[PW91] omega-Nb (P6/mmm): mean atomic volume = 18.5 Å³ per atom; vs experimental value: Nb (Im-3m): volume = 18.07 Å³/atom (diffraction)
[GGA-PBEsol] Ge: lattice parameter a = 5.673 angstrom, density ρ = 5.286 g/cm3, mean nearest-neighbour distance = 2.456 angstrom; vs experimental value: a = 5.65 Å (experimental reference value), density = 5.33 g/cm³ (cubic, 298 K)
[LDA+U] Cu2CdSnO4 (P4mm) (remark: doubtful): magnetization M = 0.00 μ_B/atom
[PBE+D3(BJ)] NbWS3Se (P3m1), +1% uniaxial strain parallel to [11-20]: ⟨ε⊥⟩ = -0.183 %